First-principles data

Crystal; Space group; Case; Functional; Remark; Result; observed
tetragonal AcAgOSe; No. 129; -; vdW-DF-cx; -; ΔHf -2.08 eV per atom; -
monoclinic Cu3Al2NiO6; No. 12; -; HSE; -; net spin moment 0.08 μ_B/atom; -
orthorhombic AgAl; No. 63; -; OFR2; doubtful; mean Fermi speed 10.68 10⁵ m/s; -
monoclinic Pb7Sn3; No. 12; -; HSE; -; atomic volume 29.9 Å3/atom; -
tetragonal YLaRu2Sn2; No. 99; -; mBEEF; -; D(E) averaged from about 0.2 eV below to about 0.2 eV above EF 0.648 states/eV per atom; -
rhombohedral ordered HgSe0.4Te0.6; No. 160; -0.75% uniaxial strain along [1-100]; r²SCAN; -; "a-axis lattice constant 4.522 angstrom; unit cell dimension c 55.60 angstrom; mass density 7.766 g/cm³; average nearest-neighbor distance ⟨dNN⟩ 2.753 angstrom; shortest Se–neighbor distance in the first coordination shell 2.669 angstrom; maximum first-shell Se–neighbour separation r_max 2.737 angstrom"; -
Sn6SiO8; F-43m; -; TASK; -; conduction-band effective mass 0.49 m_e; -
cubic MgTiRuIr; No. 216; +1% biaxial strain in the (111) plane; LDA+SOC; -; "D(E) averaged from about 0.2 eV below to about 0.2 eV above EF 0.736 states/eV per atom; mean Fermi speed 4.063 10⁵ m/s"; -
tetragonal Pt8Ni2ZnHg; No. 139; -; GGA-PBEsol; -; ΔHf -0.11 eV per atom; -
rhombohedral Ba4MgTe5; No. 166; -; r²SCAN+D3(BJ); -; hole effective mass mh* harmonically averaged over directions 0.530 m_e; -
hexagonal Nd2AuZnSi2; No. 187; -; HSE03; doubtful: the cell isn't fully relaxed; net spin moment 1.20 μ_B/atom; -
monoclinic ScAlTa2O8; No. 10; -; GGA-PBEsol; -; "hole effective mass mh* harmonically averaged over directions 1.862 m_e; GH 107.6 GPa; Hill-averaged Young's modulus 276.5 GPa; Poisson's ratio (Hill) 0.284; longitudinal acoustic velocity (polycrystalline average) 7.122 km s⁻¹"; -
monoclinic Li2H6S3O; No. 8; -; RPA@r²SCAN; -; ΔHf -0.67 eV per atom; -
tetragonal CaRu2Al3; No. 123; -; SevenNet-0 (machine-learned potential); without LO-TO splitting; top zone-centre optical mode 357 cm-1; -
orthorhombic ZrIr2; No. 65; -; vdW-DF-C09; doubtful: it includes the strain energy of another functional's geometry; ΔHf -0.82 eV per atom; -
fergusonite yttrium niobate; -; -; GGA-PBEsol; -; atomic volume 12.1 Å3/atom; volume = 12.36 Å³/atom (diffraction)